Simulation summary

Formula	Space group	System	Functional	Remark	Computed band gap [eV]	experiment
B3GaAlSb5	R3m	-	HSEsol+SOC	doubtful: the gap is so narrow that the bands may be crossed or inverted	0.12	-
hafnium zirconium titanium nitride (Hf2ZrTi3N6)	C2/m	uniaxial [100] strain of -0.8%	HSE06	-	0.00	-
rubidium scandium magnesium bromide (RbScMgBr6)	P312	-	HSE06	-	4.75	-
MgHg2ZnS4	R3m	-	r2SCAN+D3(BJ)-ATM	-	0.99	-
stannite-type CdCu2GeTe4	-	uniaxial [001] strain of +1.6%	HSE06	-	0.72	-
lead tin telluride (PbSn5Te6)	C2/m	-	PBE0	-	0.97	-
In2SSe2	I4_1md	-	r2SCAN0	-	3.23	-
strontium calcium gold nitride (SrCa2AuN)	P4/mmm	-	HSE06	-	0.00	-
HfTiNbC3	I4mm	-	GGA-PBEsol	-	0.00	-
Mg3NAs	Pm-3m	lattice fixed to that of Mg3NSb	DD-r2SCANH	-	1.86	-
Ni3In2Ge	P6/mmm	-0.8% biaxial strain in the (11-20) plane	TM	-	0.00	-
Ti6Nb3NiPd2	Cmmm	+2.25% shear strain between [100] and [001]	GGA-PBEsol	-	0.00	-
In4ZnP4Se	R3m	-	HSE06	-	1.34	-
thallium gallium telluride (TlGaTe2)	P3m1	-	rVV10	-	0.00	TlGaTe2 (I4/mcm): band gap = 0.84 eV (thermal gap from electrical transport)
rubidium tin chloride (Rb2SnCl6)	P-3m1	-	GGA-PBEsol	-	2.46	Rb2SnCl6 (Fm-3m): optical gap = 4.42 eV (powder, diffuse reflectance)
SiTe	Cmc2_1	-1% equibiaxial strain in (010)	rev-vdW-DF2	-	0.27	unstrained SiTe (amorphous): optical gap = 1.24 eV (mobility edge to mobility edge transition, pump-probe reflectivity)
tantalum nitride (TaN)	I4_1md	-	HSEsol	-	0.96	TaN (ε, hexagonal, P-62m): band gap = 0 eV (a metal, no gap)
VW3C2Si2	P3m1	lattice fixed to that of W3TiC2Si2	HSE06	-	0.00	-
Sr3AlO	Pm-3m	-	N12	-	0.00	-
AsP3O4F4	P1	-	LDA	-	3.74	-
Li2MgSbS4	I-42m	-	r²SCAN	-	0.00	-
cesium barium manganese bromide (Cs2BaMnBr6)	P-3m1	lattice fixed to that of Cs2SrMnBr6	HSE06	-	4.33	-
Ge3S5Se	Cm	+3% biaxial strain in the (001) plane, other dimensions held	r2SCAN+rVV10	-	0.57	-
Pb5Be2S4Se3	R3m	-	HSE06	-	0.00	-
PtGe2	Pnnm	-	HISS	-	0.00	band gap = 0 eV (metallic, no gap)
rubidium lead thallium bromide (RbPbTlBr6)	P312	-	evGW0@r2SCAN	-	3.62	-
W3Cr	Pm-3n	-	M06-SX	-	0.00	-
ZnAs	Pbca	-2.4% uniaxial strain along [010], other dimensions held	r2SCAN+D3(BJ)	-	0.64	unstrained ZnAs (Pbca): band gap = 0.9 eV (diffuse reflectance)
CdMgGe2As4	I-4	uniaxial [100] strain of +1%	PBE0	-	1.62	-
Ga2In2NAs3	R3m	-	LDA	-	0.00	-
Sr3GeO5	P-43m	-	rVV10	-	1.92	-
strontium calcium telluride (SrCa2Te3)	P-3m1	-	HSE06	-	2.35	-